First-principles data

Task: estimate the HSE06 result for Hf2Nb7C6 (P1).
Answer: calculated band-gap energy 0.00 eV

When Ag2GeS3 (Cmc21) is measured, the optical gap is 2.04 eV (extrapolated as for an indirect gap, at an unstated temperature, by diffuse reflectance, on a polycrystalline sample).
Task: estimate the HSE06 result for tellurium on the sulfur site (Te(S)) (next to 2 Ag and 2 Ge) in Ag2GeS3 (Cm, monoclinic) (1-in-18 replacement).
Answer: calculated largest eigenvalue gap in the neighborhood of the Fermi level 1.597 eV and calculated gap between the highest occupied and lowest unoccupied levels 1.597 eV

Task: estimate the MACE-MPA-0 (machine-learned potential) result for Pb7S2Se2Te3 (P-1, triclinic) (remark: without LO-TO splitting).
Answer: top zone-centre optical mode 190 cm⁻¹

Q: What does r²SCAN+SOC give for the SrRuP (100) surface (P4/nmm, tetragonal) (10.0 Å thin film)?
A: The workfunction is 3.32 eV.

Q: What does HSE06 give for a neutral Ba interstitial in BaPtGa (P213) (24-atom cell)?
A: The electronic DOS in a window of about ±0.4 eV centered on the Fermi energy is 0.401 states/eV per atom.

Q: What does BEEF-vdW give for Ge14Sb2Se19 (P1, triclinic) (intermediate pair configuration) (remark: doubtful: it includes the strain energy of another functional's geometry)?
A: The binding energy E_b of the defect pair (negative for attraction) is -0.059 eV.

Q: What does r²SCAN+rVV10 give for TaNi2Al5 (I4/mmm, tetragonal)?
A: The formation enthalpy is -0.49 eV atom⁻¹.

Task: estimate the vdW-DF3-opt2 result for gold on the nickel site (Au(Ni)) in HfPt2Ni (P4/mmm, tetragonal) (dopant: Au, 25%).
Answer: electronic DOS in a window of about ±0.4 eV centered on the Fermi energy 0.510 states/eV per atom

Task: estimate the HSE06 result for the SrRhGe3 (100) surface (I4mm, tetragonal) (4.4 Å thin film) (remark: doubtful: it includes the strain energy of another functional's geometry).
Answer: surface energy γ 0.94 J m-2

Q: What does r²SCAN give for the Fe2CoPdNi2 (100) surface (C2/m, monoclinic) (3.8 Å thin film)?
A: The net magnetization is 1.78 Bohr magnetons per atom.

Task: estimate the HSE06 result for LiSr4Bi3O12 (Im-3m, cubic).
Answer: CBM effective mass 0.35 m₀

Q: What does PBEsol give for HfZrCGe (P-6m2, hexagonal)?
A: The electronic DOS in a window of about ±0.4 eV centered on the Fermi energy is 0.349 states/eV per atom.

Task: estimate the PBEsol result for a neutral Ge vacancy (next to 1 Pd and 3 Pt) in PtPdGe4 (R-3m) (24-atom cell, from the pure elements).
Answer: E_f 0.77 eV

Q: What does PET-OMat-S (machine-learned potential) give for Ta12IrRh3 (Fm-3, cubic)?
A: The VRH shear modulus G is 92.07 GPa, the Young's modulus (Voigt–Reuss–Hill average) is 241.4 GPa, the highest zone-center phonon frequency of the computed cell is 248.5 cm⁻¹, the mixing enthalpy with respect to Pm-3n Ta3Ir and Pm-3n Ta3Rh is -0.199 meV/atom, the ν (Hill average) is 0.311 and the polycrystalline longitudinal sound velocity is 4.567 km/s.

Task: estimate the LDA result for sulfur on the phosphorus site (S(P)) in BaPd2PSb (Fmmm, orthorhombic) (1-in-6 replacement) (remark: doubtful: it includes the strain energy of another functional's geometry).
Answer: energy of substitution -0.83 eV

Q: What does r²SCAN+SOC give for the Cs2PbF2Cl2 (100) surface (I4/mmm, tetragonal) (9.7 Å thin film)?
A: The calculated lowest direct band-gap energy E_dir is 3.718 eV.